Computed values

A neutral O vacancy (next to 2 Hf and 2 Zn) in Zn4HfSnO8 [P2/m] (28-atom cell) was studied in hybrid DFT (HSE06), where its calculated widest gap near the Fermi level equals 2.504 eV and its calculated gap between filled and empty levels equals 2.504 eV.
Within r²SCAN+rVV10, a neutral H vacancy in KH2CoPO5 [Pmn21] (40-atom cell) is found to have a calculated widest gap near the Fermi level of 0.743 eV and a calculated gap between filled and empty levels of 0.142 eV.
PbN2S2 [P212121] was studied in rVV10, where its calculated widest gap near the Fermi level equals 1.066 eV and its calculated gap between filled and empty levels equals 1.066 eV.
A neutral Mg vacancy in MgHfO3 [R-3] (70-atom cell) was studied in hybrid DFT (HSE06), where its calculated widest gap near the Fermi level equals 5.501 eV, its calculated gap between filled and empty levels equals 0.354 eV, its net spin moment of the cell equals 2 μB and its largest spin moment on one atom equals 0.483 μB.
Within r²SCAN+D3(BJ)-ATM, neutral Vac(S) (site 2 of 4) in a sheet of ScPS4 (36-atom supercell) is found to have a calculated widest gap near the Fermi level of 1.710 eV and a calculated gap between filled and empty levels of 1.710 eV.
Within hybrid DFT (HSE06), TiZrHf2O8 [P-42m] is found to have a calculated widest gap near the Fermi level of 5.167 eV and a calculated gap between filled and empty levels of 5.167 eV.
Neutral Te(Hg) in Zn2HgTe3 [Cm] (30-atom supercell) was studied in r²SCANh, where its calculated widest gap near the Fermi level equals 1.405 eV and its calculated gap between filled and empty levels equals 1.405 eV.
Within hybrid DFT (HSE06), Ta2O5 [Cmmm] is found to have a calculated widest gap near the Fermi level of 3.663 eV and a calculated gap between filled and empty levels of 3.663 eV. Experiment gives Ta2O5 (phase not stated) a band gap of 4.0 eV (approximate).
Neutral Vac(Zn) in ZnCu2GeS3Te [Cm] (32-atom supercell) was studied in DFT (r2SCAN), where its calculated widest gap near the Fermi level equals 0.507 eV and its calculated gap between filled and empty levels equals 0.000 eV.
Co substituting for Ca in cubic CaSiO3 perovskite [Pm-3m] (1 in 7) was studied in GAM (remark: doubtful: the cell's symmetry or starting geometry may have kept it from a lower structure), where its calculated widest gap near the Fermi level equals 2.966 eV and its calculated gap between filled and empty levels equals 0.651 eV.
Within DD-RSH-CAM, CaGe2O5 [P-1] is found to have a calculated widest gap near the Fermi level of 6.495 eV and a calculated gap between filled and empty levels of 6.495 eV.
CaBi2SnO6 [R3] was studied in hybrid DFT (HSE06), where its calculated widest gap near the Fermi level equals 4.340 eV and its calculated gap between filled and empty levels equals 4.340 eV.
Li(Zn) in ZnGd2O4 [C2/m] (1 in every 4 substituted) was studied in HISS, where its calculated widest gap near the Fermi level equals 2.724 eV, its calculated gap between filled and empty levels equals 2.712 eV, its net spin moment of the cell equals 55 μB and its largest spin moment on one atom equals 6.923 μB.
Bi(Pt) in PtTeCl2 [P21/m] (1 in every 8 substituted) was studied in B3LYP, where its calculated widest gap near the Fermi level equals 1.310 eV, its calculated gap between filled and empty levels equals 1.310 eV, its net spin moment of the cell equals 1 μB and its largest spin moment on one atom equals 0.381 μB.
Ge substituting for C (site 3 of 3) in AgC4N3 [Ima2] (1 in 32) was studied in r²SCAN+D3(BJ), where its calculated widest gap near the Fermi level equals 1.859 eV and its calculated gap between filled and empty levels equals 1.030 eV.
ZrSr2GeO6 [Fm-3m] was studied in vdW-DF2, where its calculated widest gap near the Fermi level equals 3.520 eV and its calculated gap between filled and empty levels equals 3.520 eV.
H substituting for O (next to 1 Fe and 1 Hf) in PbFe2HfO6 [Amm2] (5.56% H) was studied in TPSSh (remark: not the ground state), where its calculated widest gap near the Fermi level equals 1.036 eV, its calculated gap between filled and empty levels equals 1.036 eV, its net spin moment of the cell equals 29 μB and its largest spin moment on one atom equals 4.032 μB.
Within RS-DDH, O(S) in In2Ag2SSe3 [C2] (1 in every 4 substituted) is found to have a calculated widest gap near the Fermi level of 0.921 eV and a calculated gap between filled and empty levels of 0.921 eV.
Ti(Te) in TeO3 [R-3c] (1 in every 8 substituted) was studied in hybrid DFT (HSE06), where its calculated widest gap near the Fermi level equals 2.227 eV, its calculated gap between filled and empty levels equals 0.447 eV, its net spin moment of the cell equals 2 μB and its largest spin moment on one atom equals 0.267 μB. Measurements on undoped TeO3 (VF3-type rhombohedral (phase I, beta-TeO3), R-3c) find a band gap of 3.25 eV (powder).
In7P6As [C2] was studied in hybrid DFT (HSE06), where its calculated widest gap near the Fermi level equals 1.213 eV and its calculated gap between filled and empty levels equals 1.213 eV.
MoCu2Se4 [I-42m] was studied in HSEsol, where its calculated widest gap near the Fermi level equals 1.500 eV and its calculated gap between filled and empty levels equals 1.500 eV.
Sr(La) in La2MgGeO6 [R-3] (1 in every 6 substituted) was studied in DFT (PBEsol) (remark: doubtful: the cells may be in different spin or electronic states, so their differences needn't come from the stated change), where its calculated widest gap near the Fermi level equals 4.492 eV.
cotunnite HfO2 was studied in DD-PBE0, where its calculated widest gap near the Fermi level equals 5.157 eV and its calculated gap between filled and empty levels equals 5.157 eV. Measurements on HfO2 (phase not stated) find a band gap of 5.55 eV.
Within TASK, SnAg2MgSe4 [I-4] is found to have a calculated widest gap near the Fermi level of 1.337 eV and a calculated gap between filled and empty levels of 1.337 eV.
Within HSE12s, S(O) in FeK3O2 [P41212] (1 in every 8 substituted) is found to have a calculated widest gap near the Fermi level of 1.925 eV, a calculated gap between filled and empty levels of 1.925 eV, a net spin moment of the cell of 12 μB and a largest spin moment on one atom of 2.853 μB.
Within hybrid DFT (HSE06), Al3P2Sb [P3m1] is found to have a calculated widest gap near the Fermi level of 0.940 eV and a calculated gap between filled and empty levels of 0.940 eV.
Within hybrid DFT (HSE06), CuIn5S4Se4 [P-42m] is found to have a calculated widest gap near the Fermi level of 1.360 eV and a calculated gap between filled and empty levels of 1.360 eV. In the lab, CuIn5S4Se4 (phase not stated) shows a band gap of 1.3 eV (film, spray pyrolysis).
Within r²SCAN+rVV10, Ni4Ti3As4 [I-42m] is found to have a calculated widest gap near the Fermi level of 0.894 eV and a calculated gap between filled and empty levels of 0.894 eV.
Within hybrid DFT (HSE06), Sn(P) in ZnKP [P63/mmc] (1 in every 8 substituted) (remark: doubtful) is found to have a calculated widest gap near the Fermi level of 0.663 eV, a net spin moment of the cell of 0.000 μB and a largest spin moment on one atom of 0.000 μB.
Ni(In) in roquesite (InCuS2) (1 in every 10 substituted) was studied in HLE16, where its calculated widest gap near the Fermi level equals 0.910 eV and its calculated gap between filled and empty levels equals 0.143 eV. Experimentally, undoped InCuS2 (chalcopyrite, I-42d) has a band gap of 1.5 eV.
Within hybrid DFT (HSE06), ordered AlAs0.5Sb0.5 [I-42d] is found to have a calculated widest gap near the Fermi level of 1.901 eV and a calculated gap between filled and empty levels of 1.901 eV.
Within hybrid DFT (HSE06), neutral Vac(F) in a sheet of ZrF4 (40-atom supercell) is found to have a calculated widest gap near the Fermi level of 7.587 eV, a calculated gap between filled and empty levels of 0.179 eV, a net spin moment of the cell of 1 μB and a largest spin moment on one atom of 0.171 μB.